Calculated properties

chromium niobium sulfide (CrNb3S6) (P6_322), without spin polarization by SCAN => calculated band gap 0.00 eV
tungsten molybdenum sulfide (W2MoS6), two-dimensional crystal, +1.2% uniaxial strain along the shortest lattice vector by DFT (PBEsol) => mean electron effective mass 0.37 m_e
ordered Zr0.5Ti0.5Si2 (Pmmn), (010) biaxial strain, ε = +1% by r2SCAN meta-GGA => density of states within about 0.4 eV of the Fermi level 0.253 states/eV per atom, energy relative to the unstrained cell 2.318 meV/atom, mean in-plane stress, positive in tension 2.471 GPa
cesium copper fluoride (CsCuF2) (R-3m) by mBJ (remark: doubtful) => mean electron effective mass 0.55 m_e
GePb3C3Sn (Pmm2) by r2SCAN meta-GGA => density of states within about 0.2 eV of the Fermi level 0.152 states/eV per atom
ordered ScIn0.5Ga0.5O3 (R3), R3 ordered phase, 12% dissimilar pairs by PW91 => calculated band gap 3.01 eV
In6P2As3Sb (P3m1), +3% biaxial strain in the (0001) plane by PET-OMAD-S (machine-learned potential) => volume 23.2 Å³/atom
InVC2 (R3m) by r2SCAN meta-GGA (remark: doubtful: it includes the strain energy of another functional's geometry) => formation energy 0.48 eV/atom
ordered Hg0.25Zn0.75S (Pm), (010) biaxial strain, ε = +2% by PET-OMAD-S (machine-learned potential) => energy relative to the unstrained cell 6.191 meV/atom, mean in-plane stress, positive in tension 2.388 GPa
yttrium rhenium oxide (Y2ReO5) (P4/n) by HSE06 hybrid DFT => calculated smallest direct gap 1.976 eV
wurtzite InAs (P6_3mc) by HSE06 hybrid DFT (remark: doubtful: the result may have an error that comes from the set-up or the analysis) => calculated band gap 0.51 eV; vs experiment: InAs (wurtzite, P63mc): band gap 0.48 eV (nanostructure, 10 K, polarized photocurrent spectroscopy)
tin zinc sulfide (SnZnS2) (P-6m2) by PW91 => mean electron effective mass 0.76 m_e